* tetragonal YOCl (P4/nmm), +4.5% biaxial strain in the (110) plane, other dimensions held: PBE theoretical band gap 4.8 eV
* InAl₂P₃ (P3m1), +1% uniaxial strain along [1-100]: GFN1-xTB (tight binding) volume 23 Å³ per atom
* Al₂PAs (Pm): PBEsol energy relative to the Cm order 2.276 meV/atom
* Ag₂ClBr (R3̄m), -1.5% biaxial strain in the (0001) plane: GFN1-xTB (tight binding) theoretical band gap 1.8 eV
* HfPtS₂Se₂ (P2/m): rev-vdW-DF2 hole mass (harmonic mean over directions) 0.497 m_e
* TaNbCo₄ (F4̄3m), spins alternating (001) planes: LDA net moment 0.0 μB per atom
* GaAl2N3 (P3m1): LDA (VWN) theoretical smallest direct gap 3.032 eV [observed: GaAl2N3 (alloy, P63mc): band gap = 4.87 eV (film, optical transmittance and reflectance)]
* Pt3Zn3Sn2 (Pm), -0.8% uniaxial strain along [010]: SevenNet-0 (machine-learned potential) volume 19 Å³ per atom
* PtGe (P2₁3): LDA volume 16 Å³ per atom [observed: PtGe (Pnma): volume = 16.08 Å³/atom (diffraction)]
* BaS (P6₃/mmc), +1.6% uniaxial strain along [1-100]: PBEsol energy relative to the unstrained cell 1.282 meV/atom, uniaxial stress, positive in tension 0.861 GPa
* GeY₂Sb₂Te₇ (P3m1): rev-vdW-DF2 lattice constant a 4.298 Å, lattice constant c 24.01 Å, density 5.996 g/cm³, mean distance to the nearest neighbour 3.008 Å, shortest distance from Y to its first shell of neighbours 3.001 Å, longest distance from Y to its first shell of neighbours 3.150 Å
* WZ InP: r2SCAN elastic Debye temperature 301.7 K [observed: InP (zincblende, F-43m): Debye temperature = 321 K (300 K)]
* Li2CO3 (P63/m): PET-OMat-S (machine-learned potential) volume 9 Å³ per atom [observed: Li2CO3 (C2/c): volume = 9.74 Å³/atom (diffraction)]
* BaCaRe2H18 (P-3m1), +1.2% uniaxial strain along [0001]: PBE hole mass (harmonic mean over directions) 0.670 m_e, energy relative to the unstrained cell 0.103 meV/atom, uniaxial stress, positive in tension 0.796 GPa
* Fe₂CoPt (Pmmm), on the lattice of Fe2CoCu: PBEsol mean distance to the nearest neighbour 2.375 Å, mean distance from the Pt site to its 12 nearest neighbours 2.526 Å
* NiPt (P-6m2): LDA net moment 0.5 μB per atom [observed: Ni0.5Pt0.5 (alloy, Fm-3m): saturation moment per atom = 0.22 μB (average moment per atom)]
* SnS₂, freestanding sheet: PBE ionization potential 6.8 eV
* Pb₂HfSnO₆ (P4mm): MACE-MPA-0 (machine-learned potential) lowest optical phonon at the zone centre (negative if imaginary) -61.16 cm⁻¹
* HfNi₆Ge₃Si₃ (P6̄m2): PBEsol volume 13 Å³ per atom
* Sn₄Se₅S₃ (Cm), +1.5% uniaxial strain along [001]: HSE06@PBE theoretical band gap 1.3 eV
* TiTaO4 (I-4m2), at 12 GPa: r2SCAN density of states within about 0.2 eV of the Fermi level 0.471 states/eV per atom
* AgCuNiSn (Pmm2), +3% uniaxial strain along [001]: PBE theoretical band gap 0.0 eV
* B1 HfN: PBEsol volume 11 Å³ per atom [observed: volume = 11.53 Å³/atom (diffraction)]
* Ag2InSb (P4/mmm): PBE density of states within about 0.2 eV of the Fermi level 0.385 states/eV per atom, mean Fermi velocity 9.235 10⁵ m/s